Computed values

- TaZn2 [I4/mmm]: PET-OMAD-S (machine-learned potential) heat of formation -0.03 eV per atom
- CuPt-ordered In0.5Al0.5P, at 3 gigapascals: HSE06 calculated smallest valence-to-conduction band gap at the same k-point 2.653 eV [measured: In0.5Al0.5P (alloy, F-43m): smallest direct gap 2.69 eV (film, 5 K)]
- Y3Co2Ga [P4/mmm], on the lattice of Sc3Co2Ga: PBEsol near-Fermi-level density of states (DOS, window half-width ≈ 0.2 eV) 0.612 states/eV per atom
- MgGeSe3 [R-3]: PBEsol near-Fermi-level density of states (DOS, window half-width ≈ 0.2 eV) 0.109 states/eV per atom, Hill-averaged shear modulus G_H 21.38 GPa, VRH Young's modulus 57.47 GPa, elastic tensor component C11 102.1 GPa, elastic tensor component C12 54.09 GPa, elastic tensor component C13 38.92 GPa
- Ca2Pd2Li [Immm]: PBEsol near-Fermi-level density of states (DOS, window half-width ≈ 0.2 eV) 0.383 states/eV per atom, Hill-averaged shear modulus G_H 24.65 GPa, VRH Young's modulus 64.32 GPa, Drude ħω_p (rms average over x, y and z) 4.917 eV, product of resistivity and electron mean free path, averaged over directions 14.94 10⁻¹⁶ Ω m², Poisson's ratio ν_H in the Hill approximation 0.304
- ReNCl4 (rhenium nitride tetrachloride) [I4], at 2 gigapascals: rVV10 softest optical mode frequency at q = 0 (negative if unstable) 120.9 1/cm
- Pd2Cd3 [P-3m1]: MACE-MPA-0 (machine-learned potential) softest optical mode frequency at q = 0 (negative if unstable) 73.55 1/cm
- Sb2O3 [P21/c]: DD-RSH-CAM calculated VBM–CBM gap 3.82 eV [measured: Sb2O3 (senarmontite, Fd-3m): band gap 4.2 eV]
- Mo4Rh3Pt [Cmm2]: PET-OMat-S (machine-learned potential) heat of formation -0.25 eV per atom
- CsKHgF6 [P3m1], lattice fixed to that of CsRbHgF6: r²SCAN softest optical mode frequency at q = 0 (negative if unstable) -115.2 1/cm
- TaWRe2P4 [Fmm2]: HSE06 near-Fermi-level density of states (DOS, window half-width ≈ 0.2 eV) 0.330 states/eV per atom
- HgRh2NiC [P4/mmm]: PBEsol softest optical mode frequency at q = 0 (negative if unstable) 90.21 1/cm
- WO3 (tungstia) [P-421m], ε_biax = -0.75% in the (100) plane: HSE06 c-axis lattice parameter 3.870 Å, crystal density 6.950 g/cc, nearest-neighbor distance averaged over all atoms 1.776 Å, shortest center-to-vertex distance in the O coordination polyhedron 1.754 Å, longest O–X distance (X = first-shell neighbor) 2.084 Å, ε_⊥ (normal to the (100) plane) 1.417 % [measured: unstrained WO3 (P21/c): density 7.16 g/cm³ (specific gravity)]
- CuSc2O [R3m], -1.5% biaxial strain in the (0001) plane: r²SCAN (remark: without LO-TO splitting) maximum zone-center phonon frequency (no LO-TO splitting) 380 1/cm
- Na2CsNbO4 [I-42m], -3% biaxial strain in (001), no Poisson relaxation: HISS calculated smallest valence-to-conduction band gap at the same k-point 6.389 eV, strain energy E_s 12.97 meV/atom, average of the two in-plane principal stresses (tension taken as positive) -4.201 GPa
- KCaCoH6 [F-43m]: PBEsol conduction-band effective mass 0.77 mₑ